DFT results

Crystal; Symmetry; Case; experimental value; Functional; Remark; Result
Cs2CuCl4; Pnma; -; -; rev-vdW-DF2; -; m_spin(Cu) 0.49 μB
Nd2Zr2O7; Fd-3m; -; -; B3LYP; the highest polar mode's; frequency of the q = 0 transverse optical mode 493 1/cm
cubic perovskite CaZrO3; -; -; a = 4.02 Å (diffraction); r2SCAN+D4; -; unit-cell edge length a 4.105 Å
Re2O7; P212121; -; volume = 14.38 Å³/atom (diffraction); HSE06; it relaxed far from the starting structure; volume per atom 16 Å³ per atom
TlAgTe2; I-4m2; -; a = 3.92, c = 15.22 Å (298 K); BLYP; -; "unit-cell edge length a 3.861 Å; c-axis lattice parameter 18.434 Å"
delta′-LiAl3; Pm-3m; -; -; r2SCAN0; -; volume per atom 16 Å³ per atom
zircon-type ZrSiO4; -; -; a = 6.607, c = 5.982 Å (zircon); PBEsol; -; "unit-cell edge length a 6.616 Å; c-axis lattice parameter 5.977 Å"
KEuGeS4; P21; -; -; rev-vdW-DF2; -; m_spin(Eu) 6.40 μB
InN; -; -; band gap = 0.7 eV (300 K, direct); B3LYP; -; calculated lowest direct bandgap 0.87 eV
chalcopyrite ZnSiP2; I-42d; on the r2SCAN structure; band gap = 2.1 eV (chalcopyrite, earlier experiments on single crystals); G₀W₀@r2SCAN; -; calculated electronic band gap 2.1 eV
BaGa2Ge2O8; P21/c; -; -; PBE+D3; -; "unit-cell edge length a 8.847 Å; lattice parameter b 10.006 Å; c-axis lattice parameter 9.362 Å; ∠(a, c) 90.34 degrees"
AlB2-type ThSi2; -; -; formation enthalpy = -174.1 kJ/mol (hexagonal, 298 K); r2SCAN; -; formation energy per atom -0.6 eV per atom
WOF4; P-1; -; -; HSE06; it relaxed far from the starting structure; calculated lowest direct bandgap 6.58 eV
layered perovskite Sr2Nb2O7; Cmc21; -; refractive index = 2.16 (at 589 nm, middle principal value); B3LYP; of the electrons alone, at long wavelengths; "optical index n 2.01; n_max − n_min 0.108"
antifluorite Mg2Si; -; r²SCAN-relaxed geometry; band gap = 0.77 eV (cubic); r2SCAN with independent particles and HSE06's gap, where absorption reaches 1 per μm; by direct transitions alone, 1.98 eV above the indirect gap; calculated Eg,opt 2.54 eV
antifluorite Li2S; Fm-3m; -; volume = 15.62 Å³/atom (diffraction); MACE-MPA-0 (a learned potential that was trained on PBE), at its own relaxed structure and not DFT's; -; volume per atom 16 Å³ per atom
cubic Laves phase LaRh2; -; -; volume = 18.49 Å³/atom (diffraction); HSEsol; -; volume per atom 18 Å³ per atom
La2O2Te; I4/mmm; -; volume = 22.26 Å³/atom (diffraction); revPBE; -; volume per atom 23 Å³ per atom
UAs2; P4/nmm; -; volume = 21.15 Å³/atom (diffraction); SCAN; -; volume per atom 21 Å³ per atom
scheelite-type CaMoO4; -; -; shear modulus = 40 GPa (tetragonal, single crystal, 298 K, Hill average of single-crystal constants, adiabatic, ultrasonic pulse), Young's modulus = 103 GPa, Poisson's ratio = 0.29, C11 = 144.7 GPa (tetragonal, single crystal, 298 K), C12 = 66.4 GPa (single crystal), C13 = 44.6 GPa (single crystal); rev-vdW-DF2; -; "isotropic shear modulus 38.5 GPa; polycrystalline elastic modulus E 99.8 GPa; isotropic Poisson's ratio 0.295; c11 145 GPa; c12 62.4 GPa; c13 48.5 GPa"
delta-MoN; P63mc; -; volume = 10.01 Å³/atom (diffraction); LAK; -; volume per atom 10 Å³ per atom
NaInSe2; R-3m; r²SCAN-relaxed geometry; -; QSGW; -; calculated electronic band gap 2.6 eV
α-Zr; P63/mmc; -; C33 = 164.8 GPa (hcp, single crystal, 298 K), C44 = 32 GPa (hexagonal, single crystal, 293 K), C66 = 36 GPa (hexagonal, single crystal); r2SCAN; -; "c33 168 GPa; c44 33.5 GPa; c66 44.2 GPa"
wakefieldite (YVO4); -; -; volume = 13.28 Å³/atom (diffraction); PBE+D3; -; volume per atom 13 Å³ per atom
tetragonal zircon BiVO4; -; -; BiVO4 (C2/c): bulk modulus = 150 GPa; vdW-DF2; -; bulk modulus B 104 GPa
LiCaAlF6; P-31c; -; a = 5.007, c = 9.642 Å (diffraction); B3LYP; -; "unit-cell edge length a 5.039 Å; c-axis lattice parameter 9.739 Å"
CrF2; P21/c; structure optimized with r2SCAN+U; cohesive energy = 4.75 eV per atom (heats of formation); RPA; -; crystal cohesive energy 4.29 eV per atom
Ag3VO4; C2/c; -; -; optB88-vdW; -; formation energy per atom -1.3 eV per atom
GdMnO3; Pnma; -; volume = 11.59 Å³/atom (diffraction); BLYP; -; volume per atom 12 Å³ per atom
Bi4Ge3O12; I-43d; -; band gap = 4.1 eV (eulytite, 298 K, approximate); revTPSS; -; calculated electronic band gap 3.7 eV
wolframite-type MnMoO4; -; -; -; r2SCAN0; in its own antiferromagnetic order; magnetic moment 0.0 μB per atom
GdScO3; Pnma; -; -; BEEF-vdW; -; formation energy per atom -3.5 eV per atom